HSEsol run on NaCuIn₂I₈ [P3m1], superlattice period 1 + 1 finished: net spin moment = 0.02 Bohr magnetons per atom
WC run on TiSe2, sheet finished: calculated energy band gap = 0.46 eV
HSE run on MoSSe, sheet, two layers, parallel, Se over a hollow finished: calculated min. direct gap = 1.583 eV
PBE+D3(BJ) run on ordered SnTe₀.₅S₀.₅Se [Cm], superlattice period 1 + 1 finished: D_calc = 5.837 g/cc, mean distance to the closest neighbouring atom = 2.714 Å, unit cell dimension a = 13.78 Å, lattice parameter b = 3.867 Å, unit-cell parameter c = 6.692 Å, conventional unit cell angle β = 117.7 degrees
DFT-LDA run on Mn2S2TeSe [Pm], 1 + 1 superlattice (remark: doubtful: it includes the strain energy of another functional's geometry) finished: formation energy = -0.42 eV atom⁻¹
SevenNet-0 (machine-learned potential) run on B2 CrFe, superlattice period 1 + 1 finished: Voigt–Reuss–Hill shear modulus = 62.68 GPa, Young's modulus (Voigt–Reuss–Hill average) = 173.5 GPa, ν_VRH = 0.384
GGA-PBE run on AlGaN2 [Pmn21], 4 + 4 superlattice finished: directionally averaged hole effective mass (harmonic mean) = 0.560 m_e
DFT-LDA run on YNiO₃ (yttrium nickelate) [P6₃/mmc] (remark: doubtful) finished: electronic DOS in a window of about ±0.4 eV centered on the Fermi energy = 0.557 states/eV per atom
HSE06@PBE run on HfS₂ (hafnium disulfide), two-dimensional (2D) nanosheet, parallel-stacked bilayer, S on top of Hf finished: CBM depth below vacuum = 4.93 eV
rev-vdW-DF2 run on GeBrI, two-dimensional (2D) nanosheet, 180°-twisted bilayer, I-on-I stacking finished: unit cell dimension a = 4.130 Å, mean distance to the closest neighbouring atom = 2.899 Å, out-of-plane distance between the outermost atoms = 9.996 Å, distance between the centres of the two layers = 6.614 Å
DFT-LDA run on Sb₂SSeI₂ [Pmn2₁] finished: electron effective mass = 0.30 m_e
DFT-LDA run on ordered Al₀.₅Ga₀.₅As₀.₅Sb₀.₅ [Pm], superlattice period 1 + 1 finished: mean bond length at the Al site for 4-fold coordination = 2.548 Å, mean bond length at the Ga site for 4-fold coordination = 2.539 Å
r2SCAN+D3(BJ) run on Bi₂Te₂S, two-dimensional (2D) nanosheet finished: ionization energy = 5.65 eV
GGA-PBEsol run on ordered Ru₂ZnSn₀.₅Ge₀.₅ [P4/mmm], superlattice period 3 + 3 finished: volume = 14.0 Å3/atom
r2SCAN+SOC run on HfSnH₄ [R-3m] (remark: doubtful: it includes the strain energy of another functional's geometry) finished: formation energy = 0.06 eV atom⁻¹
rev-vdW-DF2 run on WSeTe, two-dimensional (2D) nanosheet, parallel-stacked bilayer, Se on top of Te finished: unit cell dimension a = 3.415 Å, mean distance to the closest neighbouring atom = 2.615 Å, out-of-plane distance between the outermost atoms = 10.98 Å, distance between the centres of the two layers = 7.468 Å
PBEsol+D3 run on SnS₂ (tin disulfide), two-dimensional (2D) nanosheet, bilayer, parallel stacking, S over S finished: ionization energy = 6.82 eV
r²SCAN run on WSSe, two-dimensional (2D) nanosheet finished: calculated min. direct gap = 1.942 eV
r2SCAN+rVV10 run on PdBr2 [R-3m] finished: volume = 23.7 Å3/atom; vs measured: PdBr2 (C2/c): volume = 27.39 Å³/atom (diffraction)
GGA-PBE run on Cu2TlInSe4 [I-4] finished: volume = 26.0 Å3/atom
HSE03 run on SnSiCS, two-dimensional (2D) nanosheet, 180°-twisted bilayer, Sn-on-Sn stacking (remark: doubtful: the gap is so narrow that the bands may be crossed or inverted) finished: calculated min. direct gap = 0.418 eV
r2SCAN+rVV10 run on GeSiCSn [P3m1] finished: electronic DOS in a window of about ±0.4 eV centered on the Fermi energy = 0.058 states/eV per atom
PBE+D3(BJ) run on MoSeTe, two-dimensional (2D) nanosheet, parallel-stacked bilayer, Te on top of Mo (remark: doubtful) finished: ionization energy = 5.46 eV
GGA-PBEsol run on MgGeO₃ (magnesium metagermanate) [Cm] finished: formation energy = -2.05 eV atom⁻¹; vs measured: MgGeO3 (phase not stated): formation enthalpy = -1208.3 kJ/mol, or -2.5046 eV/atom (298 K)